Y4CI5 (space group C2/m) by r²SCAN+D4 => E_f -1.32 eV per atom
V3Cr2C4 (space group #63) by PBE => crystallographic density Dx 6.12 g/cc, ΔE vs. competing phases 67 meV per atom, cohesive energy Ec 6.53 eV per atom, DOS at the Fermi level 0.76 per eV per atom
RbReN2S (space group #57) by r2SCAN => B0 16 GPa
RbFeO3 (space group P63/mmc) by r²SCAN+U => largest site-resolved magnetic moment 2.65 Bohr magnetons, saturation magnetisation μ_0M_s 0.00 T, energy change from FM to the most stable non-FM ordering -153 meV per magnetic atom
Cr2NbO6 (space group P42/mnm) by r²SCAN+U => E_f -2.51 eV per atom
Ba4Ni3O9 (space group #44) by r²SCAN+U => crystallographic density Dx 6.34 g/cc
MnTeO4 (space group I41md) by PBE+U => E_f -1.55 eV per atom
RbVF3 (space group #194) by r²SCAN+U => crystallographic density Dx 3.89 g/cc
LiCo2O4 (space group #10) by r²SCANh => theoretical Eg (direct) 1.65 eV, crystallographic density Dx 4.90 g/cc
MgSnSeBr2 (space group #63) by r²SCAN+rVV10 => volume 27.4 Å³/atom
lithium trifluoroberyllate (space group #62) by r2SCAN => volume 7.6 Å³/atom
Cu3SbS3 (space group #161) by HSE06 => volume 19.6 Å³/atom [expt.: Cu3SbS3 (I-43m): volume = 19.51 Å³/atom (diffraction)]